Calculated properties

Calculations on Br3 Li6 N1 in I4/m, #87 (uniaxially strained by -4.5% along [100], zero transverse strain) with HSE06@PBE yield a calculated VBM–CBM gap of 3.47 eV.

With DFT (PBEsol), we obtain for Ge1 N2 O1 Si1 in Cm, #8 (-1.5% (100) biaxial strain) a calculated VBM–CBM gap of 3.86 eV.

Calculations on Al3 Ga1 In2 N6 in Cm, #8 (-2.4% (001) biaxial strain) with PBE0@PBE yield a calculated VBM–CBM gap of 3.27 eV.

With HSE06 hybrid DFT, we obtain for Pb4 S1 Se3 in Pmm2, #25 a calculated VBM–CBM gap of 0.78 eV.

With GFN1-xTB (tight binding), we obtain for C4 Ge2 Si5 Sn1 in P3m1, #156 (-1.5% uniaxial deformation along [11̄00]) a calculated VBM–CBM gap of 0.00 eV.

Calculations on Al1 Hf2 In1 O6 in P4/mmm, #123 with WC yield a calculated VBM–CBM gap of 0.00 eV.

With r2SCAN meta-GGA, we obtain for C1 N7 Ta8 in Pm, #6 (+3% uniaxial deformation along [100]) a calculated VBM–CBM gap of 0.00 eV.

Calculations on In4AlGa3P6As2 in Pm (-2.4% biaxial strain in the (001) plane, other dimensions held) with HSE06@PBE yield a calculated VBM–CBM gap of 0.99 eV.

With DFT (PBEsol), we obtain for Fe2 Mn1 Ni4 Pd1 in Pmmm, #47 (remark: not the ground state) a calculated VBM–CBM gap of 0.00 eV.

Calculations on Au2 Bi1 Sn1 in P6̄m2, #187 with DFT (PBEsol) yield a calculated VBM–CBM gap of 0.00 eV.

With WC, we obtain for a sheet of Mo1 S4 W1 (uniaxial ΔL/L_0 = +1.5% along the in-plane direction orthogonal to a shortest lattice vector) a calculated VBM–CBM gap of 0.00 eV.

With rev-vdW-DF2, we obtain for Al5 Au1 Cu4 in Cm, #8 a calculated VBM–CBM gap of 0.00 eV.

With vdW-DF-cx, we obtain for GaInO3 in Cm a calculated VBM–CBM gap of 1.01 eV. Experiment gives GaInO3 (β-Ga2O3 type, C2/m) a band gap of 3.3 eV (approximate).

With GW (G₀W₀@PBE), we obtain for zinc-blende BP in F-43m a calculated VBM–CBM gap of 1.92 eV. Experiment gives it a band gap of 2.0 eV (298 K).

With optB88-vdW, we obtain for Mo1 S3 Te1 W1 in P3m1, #156 a calculated VBM–CBM gap of 0.16 eV.

With HSE03, we obtain for Co3Zn2O8 in P63mc a calculated VBM–CBM gap of 1.46 eV.

Calculations on As2 Ca1 Cd2 in P3̄m1, #164 with GW (G₀W₀@PBE) yield a calculated VBM–CBM gap of 0.61 eV.

Calculations on B2 CoAl in Pm-3m (at 6 GPa) with DFT (PBE) yield a calculated VBM–CBM gap of 0.00 eV. In experiments on CoAl (Pm-3m) at ambient pressure, the band gap is 0 eV (metallic, no gap).

With PBE0@PBE, we obtain for LiNbO3-type ZnSnO3 in R3c (+1% uniaxial strain along [11-20]) a calculated VBM–CBM gap of 3.73 eV. When unstrained ZnSnO3 (R3c) is measured, the band gap is 3.4 eV.

Calculations on LaScO3 in R-3c with DFT (PBEsol) yield a calculated VBM–CBM gap of 4.00 eV. In the lab, LaScO3 (Pnma) shows a band gap of 6.0 eV (onset of optical conductivity).

With DFT (PBEsol), we obtain for ZnSiN2 in P3m1 (+1.6% uniaxial strain along [1-100], other dimensions held) a calculated VBM–CBM gap of 0.60 eV.

With GW (G₀W₀@PBE), we obtain for Ga1 In1 N2 in P3m1, #156 (under 0.5 GPa pressure) a calculated VBM–CBM gap of 0.76 eV. Experiment gives In0.5Ga0.5N (alloy, wurtzite, P63mc) a band gap of 1.75 eV (film, 295 K, optical absorption).

Calculations on O2 S1 Zn3 in Cmc2₁, #36 (+0.5% (001) biaxial strain) with DFT (PBE) yield a calculated VBM–CBM gap of 1.23 eV.

Calculations on LaLuO3 in P3m1 (on the lattice of LaScO3) with r2SCAN meta-GGA yield a calculated VBM–CBM gap of 4.68 eV. Experimentally, unstrained LaLuO3 (perovskite, Pnma) has an optical gap of 5.6 eV.

Calculations on α-beryllium dichloride (+1% (100) biaxial strain) with GW (G₀W₀@PBE) yield a calculated VBM–CBM gap of 9.20 eV.

Calculations on zinc blende ZnS (+1.6% uniaxial deformation along [111]) with HSE06 hybrid DFT yield a calculated VBM–CBM gap of 3.07 eV. Experiment gives unstrained ZnS (sphalerite, F-43m) a band gap of 3.6 eV (at Γ).

Calculations on Al1 In1 N4 Sc2 in P4̄m2, #115 (+1.5% (001) biaxial strain) with r2SCAN meta-GGA yield a calculated VBM–CBM gap of 2.11 eV.

Calculations on Au1 Ni1 Pd1 Sn1 in P3m1, #156 (-2.4% (112̄0) biaxial strain) with DFT (PBE) yield a calculated VBM–CBM gap of 0.00 eV.

Calculations on As2 Nb1 Sc1 in P6̄m2, #187 (under 10 GPa pressure) with HSE06 hybrid DFT yield a calculated VBM–CBM gap of 0.00 eV.

Calculations on Al2 In1 N4 Sc1 in I4̄, #82 (-1.2% uniaxial deformation along [001]) with HSE06 hybrid DFT yield a calculated VBM–CBM gap of 3.83 eV.

Calculations on C2 Cd1 Sn1 Zr4 in P6̄m2, #187 with DFT-LDA yield a calculated VBM–CBM gap of 0.00 eV.

Calculations on Mo1 O6 W1 in P4mm, #99 (under 3 GPa pressure) with DFT-LDA (remark: doubtful: the gap is so narrow that the bands may be crossed or inverted) yield a calculated VBM–CBM gap of 0.13 eV.